Calculated properties

crystal & space group & system & method & remark & result & experiment \\
\hline
MnCoCaGe2 & I-4m2, No. 119 & neutral germanium-on-manganese antisite (Ge_Mn), 25-atom simulation cell, with respect to the elemental phases & HSE06 & doubtful: it includes the strain energy of another functional's geometry & defect formation enthalpy ΔHf 0.37 eV & - \\
Ni3CuTi12 & I4/mmm, No. 139 & - & EAM (force field) & - & GH 35.36 GPa; E_VRH 96.09 GPa; highest Γ-point phonon frequency of the simulation cell 293.3 cm⁻¹; Poisson's ratio (Voigt–Reuss–Hill average) 0.359; longitudinal wave velocity of the polycrystalline aggregate 5.520 km s⁻¹; aggregate shear-wave velocity VS 2.590 km s⁻¹ & - \\
Sc6In2N & Fm-3m & neutral In vacancy, 36-atom cell & r2SCAN & - & near-Fermi-level density of states (DOS, window half-width ≈ 0.4 eV) 0.938 states/eV per atom & - \\
niobium metal & P63/mmc, No. 194 & - & r2SCAN+rVV10 & - & volume 18.6 A^3/atom & Nb (Im-3m): volume = 18.07 Å³/atom (diffraction) \\
HfSn2PtSe8 & Cm & sheet, 2 layers & HSE06+D3 & - & ionization potential 6.23 eV & - \\
MnSr2TeO6 & I4/m, No. 87 & (100) facet, 11.2 Å thick film & HISS & not the ground state & ionization potential 6.73 eV & - \\
FeGa2Al6 & P-62m & (10-10) surface, 18.2 Å film & MS-B86bl & - & calculated band-gap energy 0.00 eV & - \\
Au2BaP4 & Fddd, No. 70 & antimony replacing phosphorus (Sb_P), substitution level 1/16 & PBEsol & - & substitution energy 0.55 eV & - \\
ZrHf2S3Se3 & P31m, No. 157 & two-dimensional (2D) nanosheet, 2 ML & r2SCAN+D3(BJ) & doubtful & EA 5.13 eV & - \\
MoCs2OCl5 & I4mm, No. 107 & (100) facet, 7.2 Å thick film & LDA & - & EA 4.62 eV & - \\
rock-salt ZrN & Fm-3m & Ce substituting for Zr, 1 in 16 & r2SCAN & - & near-Fermi-level density of states (DOS, window half-width ≈ 0.4 eV) 0.361 states/eV per atom & - \\
CsSrBiBr6 & P312 & (11-20) surface, 3.8 Å film & HISS & - & calculated smallest valence-to-conduction band gap at the same k-point 3.826 eV & - \\
wolframite-type magnesium molybdate & - & (001) facet, 7.3 Å thick film & TM & - & calculated band-gap energy 2.74 eV & bulk MgMoO4 (C2/m): band gap = 4.97 eV (single crystal, optical absorption edge) \\
Sr4NaB3N6 & Im-3m, No. 229 & - & HISS & - & GH 45.88 GPa; E_VRH 115.8 GPa; stiffness matrix element C11 163.5 GPa; stiffness matrix element C12 40.22 GPa; stiffness matrix element C44 37.59 GPa; Poisson's ratio (Voigt–Reuss–Hill average) 0.263 & - \\
Zn6PdSc2 & C2/m, No. 12 & (110) facet, 9.5 Å thick film & HSE06 & - & WF 3.47 eV & - \\
LaHBr2 & P63/mmc, No. 194 & neutral oxygen interstitial defect (O_i), cell size N_atoms = 32 & HSE06+D3(BJ) & - & calculated widest gap in the density of states around EF 4.915 eV; calculated ε(lowest unoccupied) − ε(highest occupied) 4.915 eV & - \\